compound; symmetry; case; method; remark; result; measured
AlZrHf5As2; Amm2; -; DFT-HSE06; -; theoretical band gap 0.00 eV; -
(0 1 0) InCd2CuSe4 surface; Cm; 10.5 Å film; HISS; -; theoretical smallest direct gap 1.788 eV; bulk InCd2CuSe4 (alloy, F-43m): band gap = 1.05 eV
cristobalite-type PNO; I2_12_12_1; Si_P, 1 in 12; DFT-HSE06; -; "lattice constant a 4.517 Å; lattice constant b 4.825 Å; lattice constant c 7.115 Å; mean distance from the doped site to its 4 nearest neighbours 1.651 Å; change in volume per atom 2.028 %"; -
PdCoLa2Ge2N2; P-4m2; -; PET-OMat-S (machine-learned potential); -; volume 17.0 Å³ per atom; -
Y5Ge3; P6_3/mcm; Ag_Ge, 1 in 12; DFT-HSE06; -; substitution energy 2.46 eV; -
In2CuNi2; -; (11-20) surface slab, about 8 Å thick (on the ordered crystal's own axes), with Ag for the outermost In; HISS; -; work function 4.36 eV; -
(1 1 1) L12 InPt3 surface; Pm-3m; 9.2 Å film; r²SCAN+D3(BJ)+SOC; -; work function 4.93 eV; -
SnRhLu; P31m; Rh_Sn (q = 0), 27-atom cell; HSEsol; -; density of states within about 0.4 eV of the Fermi level 0.431 states/eV per atom; -
(0 1 0) In5P2As2Sb surface; Cm; 4.3 Å film; HISS; -; ionization potential 5.76 eV; -
AuCu3Al2; C2/c; neutral Al-on-Cu antisite (next to 6 Al, 2 Au and 4 Cu), 48-atom cell, from the pure elements; DFT-HSE06; doubtful: it includes the strain energy of another functional's geometry; defect formation energy 0.49 eV; -
(11-20) GaVO2 surface; R-3m; 6.9 Å film; DFT-r2SCAN; -; "mean distance to the nearest neighbour 1.937 Å; distance between the film's outermost nuclei 5.734 Å; shortest distance between two atoms 1.838 Å"; -
PbCaTeS; P4/mmm; -; DFT-r2SCAN; -; "shear modulus (Hill average) 27.70 GPa; Young's modulus (Hill average) 69.53 GPa; elastic constant C11 84.28 GPa; elastic constant C12 41.67 GPa; elastic constant C13 14.47 GPa; elastic constant C33 116.1 GPa"; -
Sr3Ga3Ge2TaO14; P321; In substituting for Ge, 1 in 4; TM; doubtful: it includes the strain energy of another functional's geometry; substitution energy 4.16 eV; -
(0 0 1) Sn2In3Ca3 surface; Cmcm; 16.3 Å film; HISS; -; theoretical band gap 0.00 eV; -
BaZnSn2; C2/c; Ag substituting for Zn, 1 in 8; AM05; doubtful: it includes the strain energy of another functional's geometry; substitution energy -0.11 eV; -
Ni2SrSi; Pmmn; Si_Ni (q = 0), 32-atom cell; DFT-HSE06; -; density of states within about 0.4 eV of the Fermi level 0.341 states/eV per atom; -
AlNb2C MAX phase; P6_3/mmc; Mo_Al, 1 in 8; DFT-r2SCAN; -; "lattice constant a 3.104 Å; lattice constant c 14.00 Å; mean distance from the doped site to its 12 nearest neighbours 2.997 Å; change in volume per atom 0.301 %"; -
Sn2Mn2Ba; I4/mmm; -; DFT-r2SCAN; -; "density of states within about 0.4 eV of the Fermi level 0.313 states/eV per atom; largest spin moment on one atom 3.935 μB"; -
RhRb2F6; P-3m1; Ba_Rb, 1 in 6; HLE16; -; "theoretical widest gap near the Fermi level 1.839 eV; theoretical gap between filled and empty levels 0.000 eV"; -
PtNi2; -; (001) film, about 11 Å thick, with Co for the outermost Ni; DFT-HSE06; doubtful: the cells may be in different spin or electronic states, so their differences needn't come from the stated change; work function 4.78 eV; -
CuCa2O3; Immm; Bi_Ca, 1 in 10; MS-B86bl; -; density of states within about 0.4 eV of the Fermi level 0.182 states/eV per atom; -
Pt3RhCa2; R-3m; Ir_Pt, 1 in 12; SOGGA; -; substitution energy 0.72 eV; -
Ag2In; Cmcm; (001) surface, 4.8 Å film; DFT-HSE06; doubtful; density of states within about 0.2 eV of the Fermi level 0.411 states/eV per atom; -
Ni4PtLa2Sb3; C222; As_Sb (5-fold site), 1 in 9; DFT-PBEsol; -; substitution energy -0.64 eV; -